Compound, Symmetry, System, Functional, Result, expt.
B1 yttrium monosulphide, -, -, LDA, volume 19.9 Å³ per atom, volume = 20.65 Å³/atom (diffraction)
Ga2AlSbAs2, I-4m2, -, PBEsol, Voigt–Reuss–Hill shear modulus 36.85 GPa; Young's modulus (Voigt–Reuss–Hill average) 92.58 GPa; elastic stiffness coefficient c11 121.0 GPa; elastic stiffness coefficient c12 24.14 GPa; elastic stiffness coefficient c13 46.20 GPa, -
PtRuHfSi₂, No. 119, -, PBE, E_f -0.76 eV/atom, -
antifluorite sodium monosulfide, No. 225, -, PBEsol, VRH Poisson's ratio 0.243; longitudinal sound velocity v_l (polycrystalline) 5.353 km s⁻¹; transverse elastic wave velocity in the polycrystal 3.118 km s⁻¹; Θ_D (elastic) 362.3 K, -
PbBa₃Se₄, No. 221, -, LDA, Θ_D (elastic) 207.1 K, -
SrCaW2O8, I-4, -, PBEsol, E_f -2.70 eV/atom, -
Hf₄CN₃, No. 221, -, LAK, calculated band gap 0.00 eV, -
Al2PSb, P-4m2, +2.4% uniaxial strain along [110], GW (G0W0 from PBE), calculated lowest direct bandgap 1.138 eV, -
Al₃Co, No. 123, -, WC, density of states within about 0.2 eV of the Fermi energy 0.440 states/eV per atom; mean Fermi velocity ⟨v_F⟩ 5.819 10⁵ m/s, -
LiKTe, No. 129, -, PET-OMat-S (machine-learned potential), E_f -1.09 eV/atom, -
GaAlN2, P3m1, +1.2% biaxial strain in the (0001) plane, PET-OMat-S (machine-learned potential), volume 11.4 Å³ per atom, -
ordered Mg₀.₅Hg₀.₅S, No. 115, under uniaxial strain of -1% in the [001] direction, MS2, electron effective mass 0.18 mₑ, -